HSE06 predicts that Lu (P63/mmc) (-1.5% uniaxial strain along [11-20]) has an atomic volume of 30.4 A^3/atom. Measurements on unstrained Lu (P63/mmc) find a volume of 29.50 Å³/atom (diffraction).

MS2 gives tetragonal Mg-Ta-Sc compound Mg2Ta2Sc (#139) an atomic volume of 19.8 A^3/atom.

PET-OMAD-S (machine-learned potential) gives orthorhombic PbS (lead sulfide) (#38) an atomic volume of 28.8 A^3/atom. In the lab, PbS (Fm-3m) shows a volume of 26.15 Å³/atom (diffraction).

HSE06+D3 predicts that monoclinic AsTe2 (#12) has an atomic volume of 30.7 A^3/atom.

r²SCAN predicts that tetragonal LaIr2GeSi (#107) has an atomic volume of 18.2 A^3/atom.

PBEsol predicts that tetragonal Ag (#139) has an atomic volume of 16.8 A^3/atom. Experimentally, Ag (Fm-3m) has a volume of 17.05 Å³/atom (293 K, diffraction).

LDA gives Sr4Zn3Ga (Pmm2) (remark: doubtful: it relaxed to a cell whose proportions differ from the given one's by over 8%) an atomic volume of 28.3 A^3/atom.

PBEsol predicts that BaSrHg2Sb2 (P-3m1) (at 6 GPa) has an atomic volume of 26.8 A^3/atom.

r²SCAN predicts that orthorhombic NbPdSi (niobium palladium silicide) (#62) (+1.2% biaxial strain in the (010) plane) has an atomic volume of 15.2 A^3/atom.

PET-OMat-S (machine-learned potential) predicts that orthorhombic K2CdGeSe3S (#36) has an atomic volume of 28.3 A^3/atom.

PET-MAD-S 1.6 (machine-learned potential) gives β-MoB (+0.8% uniaxial strain along [010]) an atomic volume of 10.4 A^3/atom. As measured, unstrained MoB (I41/amd) has a volume of 10.23 Å³/atom (diffraction).

r²SCAN gives tetragonal Sc-Au-In compound Sc3Au2In (#123) an atomic volume of 20.5 A^3/atom.

r²SCAN+D3(BJ) predicts that monoclinic C4H9PO4S (#7) has an atomic volume of 10.6 A^3/atom.

SevenNet-0+D3(BJ) (machine-learned potential) predicts that Ag2MgCl2Br2 (Cmmm) has an atomic volume of 24.5 A^3/atom.

PBEsol predicts that monoclinic ordered W0.75Mo0.25Ge0.5Si1.5 (#6) (+2% uniaxial strain along [010]) has an atomic volume of 14.0 A^3/atom.

PBEsol gives tetragonal UAsS (#139) an atomic volume of 19.1 A^3/atom. In experiments on UAsS (P4/nmm), the volume is 20.41 Å³/atom (diffraction).

PET-OMat-S (machine-learned potential) gives rhombohedral Co-Pd compound Co5Pd3 (#160) (at 5 GPa) an atomic volume of 12.4 A^3/atom.

SevenNet-l3i5 (machine-learned potential) predicts that orthorhombic Ti2CoPd3Ge3 (titanium cobalt palladium germanide) (#38) has an atomic volume of 15.3 A^3/atom.

WC gives trigonal BaSi2 (P-3m1) an atomic volume of 24.9 A^3/atom. As measured, it has a volume of 25.20 Å³/atom (diffraction).

PBEsol predicts that monoclinic Mg4La4N4SO3 (#8) (+1.5% biaxial strain in the (001) plane) has an atomic volume of 17.4 A^3/atom.

MS-PBEl gives hexagonal WC (P-6m2) (+1.5% biaxial strain in the (11-20) plane) an atomic volume of 10.6 A^3/atom. As measured, unstrained WC (P-6m2) has a volume of 10.32 Å³/atom (diffraction).

r²SCAN+D3(BJ)-ATM gives orthorhombic Ce2O2Cl5 (#65) an atomic volume of 26.7 A^3/atom.

SevenNet-l3i5 (machine-learned potential) gives tetragonal BaLaTi2S5 (barium lanthanum titanium sulfide) (#123) an atomic volume of 22.7 A^3/atom.

PET-OMat-S (machine-learned potential) gives orthorhombic Ga2CrTeO8 (#65) an atomic volume of 10.7 A^3/atom.